Calculated properties

Ga2SeTe (space group No. 187), ε_[11-20] = +2.4%, uniaxial
functional: GW (G0W0 from r2SCAN)
theoretical band gap: 1.07 eV
observed: GaTe0.5Se0.5 (alloy, monoclinic, C2/m): band gap 1.8 eV (nanostructure, photoluminescence)

Au2Se3Si (space group No. 36)
functional: PBEsol+D3(BJ)
theoretical band gap: 1.10 eV

moganite (silicon(IV) oxide) (space group No. 15)
functional: r2SCAN meta-GGA
remark: without LO-TO splitting
highest zone-center phonon frequency: 1200 cm⁻¹
observed: SiO2 (rutile (stishovite), P42/mnm): highest zone-centre phonon 967 cm⁻¹ (Raman scattering)

GaS (space group R3m), +3% biaxial strain in the (0001) plane
functional: r2SCAN+D4
energy relative to the unstrained cell: 16.30 meV/atom
mean in-plane stress, positive in tension: 3.965 GPa

Al3Pd2Y (space group No. 191)
functional: DFT (PBEsol)
remark: without LO-TO splitting
highest zone-center phonon frequency: 462 cm⁻¹

BaSr3Zn2 (space group P4mm)
functional: r2SCAN meta-GGA
resistivity at 300 K: 37.9 μΩ cm

AgPt2Zn (space group No. 123)
functional: DFT (PBEsol)
elastic constant C33: 224.1 GPa
elastic constant C44: 81.84 GPa
Drude plasma energy (mean over directions): 7.296 eV
Drude plasma energy (in the basal plane): 7.493 eV
Drude plasma energy (along c): 6.887 eV
resistivity times mean free path, ρλ (mean over directions): 9.162 10⁻¹⁶ Ω m²

HfSiTi (space group No. 46)
functional: r2SCAN meta-GGA
theoretical band gap: 0.00 eV

Br2Cl4MnRb2 (space group No. 139), at the lattice parameters of K2MnCl4Br2
functional: MN15-L
largest spin moment on one atom: 3.763 μB

CNbRu (space group No. 156)
functional: DFT (PBEsol)
formation energy: -0.11 eV per atom

alpha-platinic oxide (space group No. 186), -1% equibiaxial strain in (0001)
functional: rev-vdW-DF2
energy relative to the unstrained cell: 3.246 meV/atom
mean in-plane stress, positive in tension: -4.180 GPa

Ba2Sb (space group No. 139)
functional: DFT (PBEsol)
remark: doubtful
density of states within about 0.4 eV of the Fermi level: 0.665 states/eV per atom